1. orthorhombic CaCl2 (space group Pnnm), Br substituting for Cl, 1 in 16: HSE06@PBE calculated widest DOS gap near the Fermi level E_F 6.725 eV, calculated E_LUMO − E_HOMO 6.725 eV; vs experiment: undoped CaCl2 (Pnnm): band gap 10.5 eV (single crystal, XPS and quantum yield)
2. SnTiSe4, sheet: r2SCAN meta-GGA calculated band gap 0.0 eV
3. monoclinic ordered ZnS0.5Se0.5 (space group Cm): DFT (PBEsol) formation enthalpy -0.7 eV/atom
4. monoclinic Pd2Ni3 intermetallic (space group C2/m), (100) facet, 3.7 Å thick film: r2SCAN meta-GGA work function Φ 4.7 eV
5. trigonal hafnium oxide Hf6O (space group P-31c), carbon atom occupying an oxygen lattice site, C doping level: 25%: r2SCAN meta-GGA electronic density of states near the Fermi level (within about 0.4 eV) 0.544 states/eV per atom
6. rhombohedral cobalt nickel silicide CoNiSi4 (space group R-3m), tin atom occupying a silicon lattice site (10-fold site), 1 out of 16: DFT (PBE) electronic density of states near the Fermi level (within about 0.4 eV) 0.199 states/eV per atom
7. orthorhombic Al3Ga3P4Sb2 (space group Pmm2), tin atom occupying an antimony lattice site (next to 4 Ga), 1 out of 4: AM05 calculated E_LUMO − E_HOMO 0.000 eV
8. hexagonal SnSSe (space group P63mc), two-dimensional (2D) nanosheet, 2-layer slab: DFT-LDA calculated smallest valence-to-conduction band gap at the same k-point 1.125 eV
9. orthorhombic ordered Sn0.5Ge0.5 (space group Fmmm), (100) facet, 8.2 Å thick film: DFT (PBE) (remark: doubtful) electronic density of states near the Fermi level (within about 0.2 eV) 0.521 states/eV per atom
10. alpha-dilanthanum trisulfide: DFT-LDA atomic volume 24 Å³ per atom; vs experiment: volume 25.78 Å³/atom (diffraction)
11. monoclinic barium strontium cobalt oxide Ba3SrCo4O12 (space group Pm), iron atom occupying a cobalt lattice site (site 1 of 4), Fe doping level: 12.5%: DFT (PBEsol) a 4.736 Å, lattice constant b 5.554 Å, cell parameter along the c axis 9.564 Å, mean distance between the dopant and its 6 nearest neighbours 1.853 Å, volumetric strain based on volume per atom 0.179 %
12. rock-salt lanthanum mononitride: DFT (PBE) a 5.305 Å, D_calc 6.802 g cm⁻³, average distance from each atom to its closest neighbor 2.653 Å, mean N–neighbor distance (6 nearest neighbors) 2.653 Å; vs experiment: a = 5.28 Å (rock-salt), density 6.73 g/cm³ (cubic, 298 K)
13. orthorhombic tungsten iridium oxide WIrO4 (space group Cmmm): SevenNet-l3i5 (machine-learned potential) atomic volume 12 Å³ per atom
14. HfTi2N3 (space group I4/mmm), (110) surface, 4.4 Å film: r2SCAN+rVV10 work function Φ 2.4 eV
15. SnGeO2 (space group P4/nmm), under -0.75% of biaxial strain in the (001) plane: rev-vdW-DF2 a 3.701 Å, cell parameter along the c axis 9.265 Å
16. orthorhombic TaW intermetallic (space group Cmmm), (010) facet, 11.5 Å thick film: r2SCAN meta-GGA electronic density of states near the Fermi level (within about 0.2 eV) 0.779 states/eV per atom